PET-OMat-S (machine-learned potential) run on Ti3Si3N8 (Pm, monoclinic) finished: volume = 12.3 Å³/atom
GFN1-xTB (tight binding) run on WMoS2Se2 (Pm) finished: electron effective mass = 0.97 m_e
PBEsol run on Hf3ZrO8 (Amm2, orthorhombic) finished: electron effective mass = 0.82 m_e
HSE06@PBE run on Cd3HgZn2Te6 (P3m1) finished: theoretical smallest direct gap = 0.955 eV
PW91 run on WMo (Cmmm, orthorhombic), +1% biaxial strain in the (010) plane finished: density of states within about 0.2 eV of the Fermi level = 0.554 states/eV per atom, mean Fermi velocity = 7.575 10⁵ m/s
PW91 run on Ta2O5 (Cmmm) finished: volume = 14.0 Å³/atom [expt.: Ta2O5 (Pmmm): volume 12.73 Å³/atom (diffraction)]
PET-OMAD-S (machine-learned potential) run on Ge3Si3N8 (R3), -3.6% biaxial strain in the (0001) plane, other dimensions held finished: energy relative to the unstrained cell = 49.09 meV/atom, mean in-plane stress, positive in tension = -22.33 GPa
HSE06@PBE run on α-quartz GeO2 (P3121) finished: theoretical smallest direct gap = 5.312 eV [expt.: band gap 6.6 eV (hexagonal, quartz type)]
HSEsol run on Ge2SiC (P-6m2) finished: theoretical band gap = 0.00 eV
PBEsol run on GdGa (Cmcm), -0.5% biaxial strain in the (001) plane finished: volume = 23.6 Å³/atom
PBE run on Au (Fm-3m) finished: volume = 17.9 Å³/atom [expt.: volume 16.96 Å³/atom (diffraction)]
SevenNet-l3i5 (machine-learned potential) run on Li2GaAlO4 (C2/m, monoclinic) finished: formation energy = -2.34 eV/atom
MACE-MPA-0 (machine-learned potential) run on SmLaSb2Te2 (P4mm, tetragonal) finished: formation energy = -1.24 eV/atom
PBE run on ilmenite CdSnO3 finished: theoretical band gap = 1.19 eV [expt.: band gap 3.07 eV (ilmenite)]
RPBE run on CsCu4Se3 (P4/mmm) finished: density of states at the Fermi level = 0.375 states/eV per atom
PBEsol run on SnPbGe2 (Cm, monoclinic) finished: volume = 29.8 Å³/atom